K3VO4 in I-42m; r2SCAN; average volume per atom: 20.1 Å³ per atom [lab value: volume = 17.82 Å³/atom (diffraction)]
Ta2V4O13 in C2/m; r2SCAN; ρ: 5.39 g/cm^3; energy above the lowest-energy combination of other phases: 51 meV/atom; cohesion energy: 6.52 eV atom⁻¹
Mg2Nb5Ir5Zn3Sb2 in Imm2; r2SCAN; elastic shear modulus: 72 GPa; modulus of elasticity: 190 GPa
LiZnAlS3 in Cmc21; HSE06; calculated bandgap energy: 3.96 eV
MnCoGe in Ima2; r2SCAN; bulk modulus: 148 GPa
RbRhS2 in R-3m, (10-17) surface; r2SCAN+rVV10; surface formation energy: 0.68 J/m^2
GdFeO3-type BiRhO₃; HSE06 (remark: with spin-orbit coupling); energy above the lowest-energy combination of other phases: 42 meV/atom
Rb₄MgO₃ in P1̄; r2SCAN+rVV10; ρ: 3.93 g/cm^3; energy above the lowest-energy combination of other phases: 49 meV/atom; cohesion energy: 3.26 eV atom⁻¹
YAlSe₂ in R3̄m; r2SCAN+rVV10; net spin moment: 0.00 Bohr magnetons per atom
Ta48MnSi15 in P1; r2SCAN; elastic shear modulus: 93 GPa; modulus of elasticity: 245 GPa
Sn3O4 in P21/c; r2SCAN; average volume per atom: 16.8 Å³ per atom
Mg₆NiO₈ in Fm3̄m; r2SCAN+U; bulk modulus: 155 GPa
CsRhPd₃Te₂(001) surface in Amm2; RPBE; E_ad of H using RPBE: -0.02 eV
Zn₂ScGaO₅ in P6₃/mmc; r2SCAN; elastic shear modulus: 61 GPa; modulus of elasticity: 165 GPa
Zr₄C₃As in P6₃/mmc, rich: C; r2SCAN; surface formation energy of the most favourable termination of the easiest face at the C-rich extreme: 1.51 J/m^2; work function of the most stable termination of the lowest-energy surface in the C-rich limit: 5.13 eV
LiY₃Sc₄Si₃Te in P4/nmm; r2SCAN; formation energy: -0.79 eV atom⁻¹
tetragonal barium titanium oxide in P4mm; the study of doping limits (r2SCAN, against HSE06's band edges); p-type doping limit above the VBM: 0.86 eV; upper limit of the Fermi level under n-type doping, measured down from the CBM: -0.92 eV
PrBr₂Cl in P2₁/m; r2SCAN+rVV10 (remark: 4f moments left out); net spin moment: 0.00 Bohr magnetons per atom
Zr2O3(TeO3) in P21; DD-r2SCANH with spin-orbit coupling; DD-r2SCANH minimum direct gap minus fundamental gap: 0.17 eV
Mn₃Co₈Si₅ in Pm3̄m; r2SCAN; minimum anti-site pair energy: -0.03 eV
Sc₅Pd₄Pt₅ZnSn₄(112̄0) surface in R3m; r2SCAN; vacuum work function: 4.02 eV
Be₂₇S₂₆ in F4̄3m; a learned potential, on a structure that the potential relaxed and DFT didn't; MLIP-relaxed volume (no DFT relaxation): 14.24 Å³ per atom; MLIP formation energy (MLIP-relaxed structure, no DFT relaxation): -1.236 eV atom⁻¹; MLIP energy above competing phases (MLIP-relaxed structure, no DFT relaxation): 56 meV/atom
Hg₂InGa₂AlS₈(100) surface in P4̄; HSE06, as a correction to r2SCAN+rVV10; HSE06 ionization potential of the most stable surface: 7.51 eV; E_vac − E_C (HSE06): 4.79 eV
Na₃Bi(BO₃)₂ in P2₁/c; r2SCAN; formation energy: -2.12 eV atom⁻¹